DFT results

| crystal | symmetry | case | lab value | theory | remark | result |
|---|---|---|---|---|---|---|
| monoclinic intermetallic Fe3Ni2 | C2/m, #12 | - | - | PET-OMat-S (machine-learned potential) | - | enthalpy of formation 0.01 eV/atom |
| tetragonal intermetallic FeCo2Pt3 | P4/mmm, #123 | - | - | EAM (force field) | - | wavenumber of the lowest-lying optical phonon at the Brillouin zone centre (negative if imaginary) 65.32 1/cm |
| rutile hafnium oxide | P4_2/mnm, #136 | (110) surface plane, 6.9 Å film | - | MACE-MPA-0 (machine-learned potential) | - | γ_surf 0.73 J m⁻² |
| W3Mo2 | Fmmm | (010) surface, 9.0 Å film | - | EAM (force field) | - | γ_surf 2.40 J m⁻² |
| orthorhombic intermetallic Ni3Fe | Pmmn, #59 | (100) surface plane, 8.0 Å film | - | MACE-MPA-0 (machine-learned potential) | - | γ_surf 2.23 J m⁻² |
| tetragonal intermetallic FeCoGaAl | P4mm, #99 | substitutional Cd on the Ga site (CdGa), 1 in 8 | - | DFT-PBE | doubtful | total spin moment per cell 4.16 μB |
| Ni3Si | Pm-3m | (111) surface, 10.1 Å film | - | DFT-PBE | - | N(E) within ~0.2 eV of EF 0.956 states/eV per atom |
| rock salt silver bromide | - | (001) surface plane, 8.8 Å film | - | DFT (LDA) | doubtful: it includes the strain energy of another functional's geometry | γ_surf 0.34 J m⁻² |
| rhombohedral cobalt aluminide | R-3m, #166 | (11-20) surface plane, 4.1 Å film | - | DFT (LDA) | - | N(E) within ~0.2 eV of EF 1.385 states/eV per atom; spin polarization near the Fermi level -47.25 %; largest local magnetic moment (spin contribution) 1.140 μB |
| monoclinic CsNaH2O2 | Pm, #6 | neutral vacancy on the Na sublattice (VNa), 48-atom cell, from the pure elements | - | DFT-PBEsol | doubtful: it includes the strain energy of another functional's geometry | E_form 3.02 eV |
| hexagonal indium monosulfide | P6_3/mmc, #194 | two-dimensional structure, 2 layers | bulk InS (orthorhombic, Pnnm): smallest direct gap = 2.58 eV (single crystal, 10 K, optical absorption) | PBE+D3(BJ) | - | calculated direct band gap 1.421 eV |
| ceria (CeO2) | Fm-3m, #225 | (111) surface plane, 6.2 Å film | CeO2 (Fm-3m): ionisation energy = 7.55 eV (film, (111) face, photoelectron spectroscopy) | DFT-PBEsol | - | E_vac − E_VBM 6.26 eV |